Simulation summary

We ran DFT (r2SCAN) on V4LiO8 (#119) and found that its maximum local moment m_max is 0.97 μB and its absolute spin polarisation at the Fermi level is 100 %. We ran DFT (r2SCAN) on RhNiLaNaO6 (#8) (remark: the magnetic order is undecided) and found that its maximum local moment m_max is 1.47 μB and its μ_0M_s is 0.00 T. When Na3Fe2N4 (Pnma) is calculated with DFT (r2SCAN), the maximum local moment m_max is 1.79 μB, the μ_0M_s is 0.00 T, the absolute spin polarisation at the Fermi level is 0.0 % and the energy of the lowest non-ferromagnetic order relative to the ferromagnetic state is -152 meV per magnetic atom. We ran r2SCAN+U on MnO5S (#62) and found that its maximum local moment m_max is 2.25 μB, its μ_0M_s is 0.00 T and its energy of the lowest non-ferromagnetic order relative to the ferromagnetic state is -2.4 meV per magnetic atom. When NiZnRbF6 (#74) is calculated with r2SCAN+U, the maximum local moment m_max is 0.95 μB, the μ_0M_s is 0.00 T and the energy of the lowest non-ferromagnetic order relative to the ferromagnetic state is -33.5 meV per magnetic atom. When KTcCl6 (I-4) is calculated with r2SCAN+rVV10, the maximum local moment m_max is 1.47 μB, the μ_0M_s is 0.11 T and the energy of the lowest non-ferromagnetic order relative to the ferromagnetic state is 6 meV per magnetic atom. When CoCuLa4O8 (#12) is calculated with r2SCAN+U (remark: the magnetic order is undecided), the maximum local moment m_max is 2.41 μB, the μ_0M_s is 0.00 T and the energy of the lowest non-ferromagnetic order relative to the ferromagnetic state is 0.0 meV per magnetic atom. When NiGaO5P (#12) is calculated with DFT (r2SCAN), the maximum local moment m_max is 1.64 μB, the μ_0M_s is 0.00 T and the energy of the lowest non-ferromagnetic order relative to the ferromagnetic state is -2.6 meV per magnetic atom. When MnLiF5 (#59) is calculated with r2SCAN+rVV10, the maximum local moment m_max is 2.36 μB, the μ_0M_s is 0.00 T and the energy of the lowest non-ferromagnetic order relative to the ferromagnetic state is -12 meV per magnetic atom. When NiIBr (#186) is calculated with r2SCAN+rVV10, the maximum local moment m_max is 1.46 μB, the μ_0M_s is 0.00 T and the energy of the lowest non-ferromagnetic order relative to the ferromagnetic state is -6 meV per magnetic atom. We ran DFT (r2SCAN) on TaCoB (Pnma) (remark: the magnetic order is undecided) and found that its maximum local moment m_max is 0.37 μB, its μ_0M_s is 0.15 T, its absolute spin polarisation at the Fermi level is 6 % and its energy of the lowest non-ferromagnetic order relative to the ferromagnetic state is 1 meV per magnetic atom. Experimentally, FeGe (P6/mmm) has an ordered moment of 1.67 μB (hexagonal, for Fe, 4.2 K). Experimentally, FeGe (cubic B20, P213) has a saturation moment per atom of 0.5 μB. We ran DFT (r2SCAN) on kagome FeGe (remark: the magnetic order is undecided) and found that its maximum local moment m_max is 2.34 μB, its μ_0M_s is 0.00 T, its absolute spin polarisation at the Fermi level is 0.0 % and its energy of the lowest non-ferromagnetic order relative to the ferromagnetic state is -1 meV per magnetic atom. We ran DFT (r2SCAN) on GdKSiTe4 (#62) and found that its maximum local moment m_max is 7.04 μB, its μ_0M_s is 0.00 T and its energy of the lowest non-ferromagnetic order relative to the ferromagnetic state is -2 meV per magnetic atom. We ran DFT (r2SCAN) on CuCsF3 (#140) and found that its maximum local moment m_max is 0.76 μB and its μ_0M_s is 0.14 T. We ran DFT (r2SCAN) on MgGd2SeS3 (#166) and found that its maximum local moment m_max is 6.97 μB, its μ_0M_s is 0.00 T and its energy of the lowest non-ferromagnetic order relative to the ferromagnetic state is -2 meV per magnetic atom. We ran r2SCAN+U on Rb4CrO(CO3)2(HCO3) (#6) and found that its maximum local moment m_max is 2.24 μB, its μ_0M_s is 0.00 T and its energy of the lowest non-ferromagnetic order relative to the ferromagnetic state is -131.6 meV per magnetic atom. We ran r2SCAN+U on Pb2CoTaO6 (Imm2) and found that its maximum local moment m_max is 3.00 μB, its μ_0M_s is 0.00 T and its energy of the lowest non-ferromagnetic order relative to the ferromagnetic state is -24 meV per magnetic atom. As measured, MnYO3 (Pnma) has an ordered moment of 3.89 μB (for Mn, 1.7 K, neutron powder diffraction). As measured, MnYO3 (hexagonal, P63cm) has a saturation moment per atom of 0.04 μB (in a saturating field, average per Mn over oxygen-deficient strained film on Al2O3 with coexisting ferromagnetic and antiferromagnetic regions, SQUID magnetometry). We ran DFT-PBE on orthorhombic MnYO3 (#62) and found that its maximum local moment m_max is 3.02 μB, its μ_0M_s is 0.00 T and its energy of the lowest non-ferromagnetic order relative to the ferromagnetic state is -40 meV per magnetic atom. As measured, V2Mn3O8 (Cmce) has an ordered moment of 4 μB (for Mn, 3.04 K, neutron powder diffraction). We ran r2SCAN+U on V2Mn3O8 (#166) and found that its maximum local moment m_max is 4.17 μB, its μ_0M_s is 0.38 T and its energy of the lowest non-ferromagnetic order relative to the ferromagnetic state is -20 meV per magnetic atom. We ran r2SCAN+U on Fe4NiCdO8 (#160) and found that its maximum local moment m_max is 3.96 μB, its μ_0M_s is 0.89 T and its energy of the lowest non-ferromagnetic order relative to the ferromagnetic state is -106 meV per magnetic atom. When MnLaC2 (#26) is calculated with DFT (r2SCAN), the maximum local moment m_max is 2.67 μB, the μ_0M_s is 0.47 T, the absolute spin polarisation at the Fermi level is 18 % and the energy of the lowest non-ferromagnetic order relative to the ferromagnetic state is 54 meV per magnetic atom. When Ni2PdBr6 (C2/m) is calculated with r2SCAN+rVV10, the maximum local moment m_max is 1.54 μB, the μ_0M_s is 0.00 T and the energy of the lowest non-ferromagnetic order relative to the ferromagnetic state is -9 meV per magnetic atom. We ran DFT (r2SCAN) on NbMnLiTe4 (#82) and found that its maximum local moment m_max is 4.34 μB, its μ_0M_s is 0.00 T and its energy of the lowest non-ferromagnetic order relative to the ferromagnetic state is -7 meV per magnetic atom. We ran hybrid DFT (HSE06) on Fe4Li2O7 (#4) and found that its maximum local moment m_max is 3.72 μB, its μ_0M_s is 0.00 T and its energy of the lowest non-ferromagnetic order relative to the ferromagnetic state is -285 meV per magnetic atom.